With GGA-PBEsol, we obtain for Pb₂SeTe (110) (P4/nmm, No. 129) (9.4 Å film) a surface energy per unit area of 0.22 J m⁻².
With GGA-PBEsol, we obtain for a neutral Li interstitial in cubic SrTiO3 (Pm-3m) (40-atom cell, from the pure elements) (remark: doubtful: the cell's symmetry or starting geometry may have kept it from a lower structure) an energy of formation of 0.77 eV.
With HISS, we obtain for Sn₂Zr₃Se₈ (110) (C2/m, No. 12) (20.0 Å film) (remark: doubtful: it includes the strain energy of another functional's geometry) a surface energy per unit area of 0.38 J m⁻².
Calculations on nickel-site cobalt in HfNi₄Au (F-43m, No. 216) (1 in 16) with GGA-PBEsol yield an electronic DOS in a window of about ±0.4 eV centered on the Fermi energy of 0.846 states/eV per atom, a spin polarisation of the electronic states near the Fermi level of -4.41 %, a total magnetization of the cell of 0.454 Bohr magnetons and a largest single-site spin moment (m_max) of 0.356 Bohr magnetons.
With HSE, we obtain for a neutral K vacancy in K2Li2PbO4 (C2/m) (27-atom cell) a calculated largest spacing between adjacent energy levels near the Fermi level of 1.822 eV, a calculated E_LUMO − E_HOMO of 1.066 eV, a total magnetization of the cell of 1 Bohr magnetons and a largest single-site spin moment (m_max) of 0.662 Bohr magnetons.
Calculations on a sheet of SnPtS2Se2 (Cm) (1 layer) with TASK yield a calculated band gap of 1.39 eV.
With GGA-PBEsol, we obtain for CrPd₃ (Pm-3m, No. 221) a calculated band gap of 0.00 eV.
Calculations on Sb substituting for As (9-fold site) in SrRh6As4 (P-6m2) (1 in 12) with rev-vdW-DF2 (remark: doubtful: it includes the strain energy of another functional's geometry) yield a substitution energy E_sub of 1.04 eV.
With r²SCAN, we obtain for a neutral nitrogen antisite on the chromium site (8-fold site) in Cr₈N (P4₂/mnm, No. 136) (36-atom cell) (remark: doubtful: the cells may be in different spin or electronic states, so their differences needn't come from the stated change) an electronic DOS in a window of about ±0.4 eV centered on the Fermi energy of 0.412 states/eV per atom.
With RS-DDH, we obtain for InGa₂Al₅N₈ (Pmm2, No. 25) a calculated largest spacing between adjacent energy levels near the Fermi level of 3.402 eV and a calculated E_LUMO − E_HOMO of 3.402 eV.
Calculations on NdRh2B2C (I4/mmm) with rMS-RPBEl yield a calculated band gap of 0.00 eV.
Calculations on selenium-site bismuth in ZrSe₂ (C2/m, No. 12) (1 in 24) with r2SCAN+D3(BJ) yield an a-axis length of 6.559 Å, a b lattice parameter of 3.777 Å, a c-axis length of 6.761 Å, an average nearest-neighbor distance at the 3-coordinate dopant site of 3.059 Å and a ΔV/V (per-atom volumes) of 0.711 %.
With GGA-PBEsol, we obtain for Ag₄Cu₃ (001) (I4/mmm, No. 139) (12.6 Å film) an E_vac − EF of 4.37 eV.
With GGA-PBEsol, we obtain for Ca₃Cu₂O₅ (010) (Immm, No. 71) (7.6 Å film) an electronic DOS in a window of about ±0.2 eV centered on the Fermi energy of 0.350 states/eV per atom.
Calculations on ZnSnPSb (Cc, No. 9) with vdW-DF-cx yield a calculated direct gap Eg,dir of 0.164 eV.
Calculations on Ge substituting for Zn in ilmenite-type ZnSnO3 (R-3) (1 in 8) with HSE yield a calculated largest spacing between adjacent energy levels near the Fermi level of 1.877 eV and a calculated E_LUMO − E_HOMO of 1.789 eV. In the lab, undoped ZnSnO3 (R-3) shows an optical gap of 3.7 eV (at an unstated temperature, by optical absorption).
Calculations on As substituting for Ge (site 5 of 6) in Ge6C (C2/m) (1 in 24) with r²SCAN yield an a-axis length of 16.46 Å, a b lattice parameter of 3.849 Å, a c-axis length of 9.303 Å, an average nearest-neighbor distance at the 4-coordinate dopant site of 2.457 Å and a ΔV/V (per-atom volumes) of 0.569 %.
Calculations on Y substituting for La in LaGe2NbO8 (I-4) (1 in 4) with r²SCAN yield an a-axis length of 4.913 Å, a c-axis length of 11.11 Å, an average nearest-neighbor distance at the 8-coordinate dopant site of 2.333 Å and a ΔV/V (per-atom volumes) of -1.629 %.
With r²SCAN, we obtain for CoNi₂Al₂ (001) (I4/mmm, No. 139) (21.5 Å film) a ⟨dNN⟩ of 2.420 Å, a film thickness (nucleus to nucleus) of 20.06 Å and a shortest nearest-neighbor distance of 2.399 Å.
With SCAN+rVV10, we obtain for aluminum-site vanadium in MgAl₂O₄ (Cmcm, No. 63) (1 in 12) a total magnetization of the cell of 1.999 Bohr magnetons and a largest single-site spin moment (m_max) of 1.812 Bohr magnetons.
Calculations on ScPt₅Zn₄ (P4/mmm, No. 123) with PET-OMAD-S (machine-learned potential) yield a ΔHf of -0.69 eV per atom.
With GGA-PBEsol, we obtain for KNaNb₂S₆ (Cm, No. 8) an a-axis length of 8.763 Å, a b lattice parameter of 8.772 Å, a c-axis length of 5.735 Å, a theoretical density of 3.317 g/cm^3, a ⟨dNN⟩ of 2.466 Å and a ∠(a, c) of the conventional cell of 90.30 deg.
With r2SCAN+SOC, we obtain for silicon-site aluminum in anticotunnite Mg₂Si (1 in 16) (remark: doubtful: it includes the strain energy of another functional's geometry) a substitution energy E_sub of 1.00 eV.
With r2SCAN+D3(BJ), we obtain for ScInAl (11-20) (P-6m2, No. 187) (9.3 Å film) a calculated band gap of 0.00 eV.
With PBEsol+U, we obtain for Ge substituting for O in scheelite-type LuVO4 (I41/a) (1 in 16) a total magnetization of the cell of 2 Bohr magnetons.
Calculations on a neutral phosphorus antisite on the indium site in InGa₂P₃ (P2, No. 3) (24-atom cell, from the pure elements) with PET-OMat-S (machine-learned potential) yield an energy of formation of 2.05 eV.
With r2SCAN+SOC, we obtain for a neutral hafnium antisite on the tantalum site in a sheet of Hf₂TaSe₆ (36-atom cell, from the pure elements) (remark: doubtful: it includes the strain energy of another functional's geometry) an energy of formation of -2.10 eV.
Calculations on Ga₂AlB₂P₅ (Cm, No. 8) with GGA-PBEsol yield a calculated largest spacing between adjacent energy levels near the Fermi level of 0.587 eV and a calculated E_LUMO − E_HOMO of 0.587 eV.
Calculations on yttrium-site iridium in rock-salt YN (Fm-3m, No. 225) (1 in 16) with HSE yield a calculated largest spacing between adjacent energy levels near the Fermi level of 1.797 eV and a calculated E_LUMO − E_HOMO of 1.797 eV. In the lab, undoped YN (Fm-3m) shows a band gap of 1.5 eV.
Calculations on FeRh₂Al₃ (P4/mmm, No. 123) with HISS yield a calculated band gap of 0.00 eV.
With PET-OMat-S (machine-learned potential), we obtain for hafnium-site niobium in HfZrSn (P31m, No. 157) (1 in 9) a substitution energy E_sub of 0.42 eV.
Calculations on Pd₃AuZn (C2/c, No. 15) with GGA-PBEsol yield a ΔHf of -0.29 eV per atom.